Computed values

With WC, we obtain for the tantalum oxide Ta2O5 in Cmmm, orthorhombic a cell volume per atom of 13.8 Å³/atom. In experiments on Ta2O5 (Pmmm), the volume is 12.73 Å³/atom (diffraction). Calculations on In4Te2SeS in P3m1, trigonal ((0001) in-plane biaxial strain of -3%) with PBE+D3(BJ) yield a cell volume per atom of 30.3 Å³/atom. Calculations on intermetallic CoAg in P3m1, trigonal ((0001) in-plane biaxial strain of -1%) with EAM (force field) yield a cell volume per atom of 14.1 Å³/atom. Calculations on the magnesium zinc oxide Mg2ZnO3 in P-6m2, hexagonal (uniaxial [1-100] strain of +2.4%) with rigid-ion Morse (force field) yield a cell volume per atom of 11.1 Å³/atom.